DFT (PBEsol) run on tetragonal WO3 in P4/ncc, +1.2% uniaxial strain along [100] finished: volume = 14.0 Å³ per atom [observed: unstrained WO3 (P4/ncc): volume 13.74 Å³/atom (diffraction)]